Calculated properties

When the Zr-Ga compound Zr2Ga [#140] is calculated with HSEsol, the average volume per atom is 19.8 Å^3/atom. Experiment gives it a volume of 20.39 Å³/atom (diffraction).
When YAu2 [I4/mmm] is calculated with MS2, the a is 3.690 Å and the lattice constant c is 8.979 Å. When it is measured, a = 3.691, c = 8.959 Å (MoSi2 type).
We ran BLYP on the molybdenum germanide Mo5Ge3 [#193] and found that its average volume per atom is 16.2 Å^3/atom.
We ran HSE06+D3 on chalcopyrite-type ZnSiP2 and found that its incompressibility is 101 GPa. Measurements on ZnSiP2 (I-42d) find a bulk modulus of 97.5 GPa (powder).
We ran optB86b-vdW on gamma-CuI [F-43m] and found that its long-wavelength transverse optical (TO) phonon frequency is 132 1/cm. Experiment gives it a zone-centre TO phonon of 133 cm⁻¹ (zincblende, 40 K).
When CoTiO3 [R-3] is calculated with PBE+D3 (remark: D3 may have made this false), the calculated electronic band gap is 0.10 eV. In experiments on CoTiO3 (R-3), the band gap is 2.88 eV (powder, diffuse reflectance).
When KH3Se2O6 [Pbcn] (on the r2SCAN+rVV10 structure) is calculated with r2SCAN0, the calculated E_g^dir is 7.13 eV. Experiment gives it an optical gap of 4.9 eV (single crystal, 298 K, approximate value, optical absorption edge).
When monoclinic CuF2 [P21/c] is calculated with vdW-DF2, the calculated electronic band gap is 0.71 eV.
We ran RPBE on skutterudite Ru4CeSb12 and found that its a is 9.439 Å. Measurements on Ru4CeSb12 (Im-3) find a = 9.266 Å (filled skutterudite).
We ran r2SCAN+D4 on YAlO3 [Pnma] and found that its formation energy per atom is -3.70 eV/atom. In the lab, YAlO3 (Pnma) shows a formation enthalpy of -1813.4 kJ/mol (perovskite, 298 K).
When Pb3BiP3O12 [#9] is calculated with B3LYP, the formation energy per atom is -2.04 eV/atom.
When the sodium indium oxide NaInO2 [#166] is calculated with r2SCANh, the calculated E_g^dir is 3.62 eV. Experimentally, it has a band gap of 3.9 eV (rhombohedral delafossite, powder, diffuse reflectance spectroscopy).
When kotoite-type Ni3B2O6 is calculated with HSE06, the formation energy per atom is -1.97 eV/atom.
When RhSb3 [Im-3] is calculated with vdW-DF-cx, the polycrystalline shear modulus G is 54.9 GPa, the E_iso is 139 GPa, the effective isotropic Poisson ratio is 0.263, the stiffness matrix element C11 is 189 GPa, the stiffness matrix element C12 is 52.0 GPa and the stiffness matrix element C13 is 52.0 GPa.
When the thallium mercury chloride TlHgCl3 [#62] (based on the r²SCAN-rVV10 crystal structure) is calculated with HSE06 with spin-orbit coupling, the calculated E_g^dir is 3.42 eV. Experiment gives it a band gap of 2.74 eV (single crystal, 292 K, optical absorption edge).
We ran r2SCAN+D3 on Ti3SiC2 MAX phase and found that its polycrystalline shear modulus G is 154 GPa, its E_iso is 369 GPa, its effective isotropic Poisson ratio is 0.194, its stiffness matrix element C11 is 395 GPa, its stiffness matrix element C12 is 93.2 GPa and its stiffness matrix element C13 is 110 GPa. In the lab, it shows a shear modulus of 139 GPa, a Young's modulus of 326 GPa and a Poisson's ratio of 0.2.
We ran revPBE on rutile MgF2 (remark: of the electrons alone, at long wavelengths) and found that its index of refraction is 1.41 and its birefringence δ is 0.0135. When it is measured, the refractive index is 1.378 (rutile) and the size of the birefringence is 0.012 (single crystal, green light, optically positive).
We ran r2SCAN+rVV10 on β-AlK3F6 and found that its formation energy per atom is -3.48 eV/atom. Experiment gives AlK3F6 (tetragonal, I41/a) a formation enthalpy of -3326.3 kJ/mol (298 K).
When L12 Pd3Y [#221] is calculated with optB86b-vdW, the average volume per atom is 17.1 Å^3/atom. As measured, it has a volume of 16.83 Å³/atom (diffraction).
When dolerophanite (Cu2O5S) is calculated with AM05 (remark: in its own antiferromagnetic order), the net spin moment is 0.00 Bohr magnetons per atom. Measurements on CuS0.5O2.5 (alloy, C2/m) find a saturation moment per atom of 0.0575 μB (along b, 1.5 K, neutron diffraction).
When Heusler MnFe2Si is calculated with BLYP, the a is 5.667 Å. Experiment gives it a = 5.671 Å (L2_1).
We ran MS2 on bcc Fe and found that its average volume per atom is 10.8 Å^3/atom. As measured, it has a volume of 11.73 Å³/atom (diffraction).
We ran r2SCAN+rVV10 on CuAs2O4 [#135] and found that its polycrystalline shear modulus G is 17.8 GPa, its E_iso is 47.0 GPa, its effective isotropic Poisson ratio is 0.323, its stiffness matrix element C11 is 45.5 GPa, its stiffness matrix element C12 is 39.2 GPa and its stiffness matrix element C13 is 23.6 GPa.
When LiAlPO5H [#2] is calculated with r2SCAN, the electronic dielectric constant is 2.63.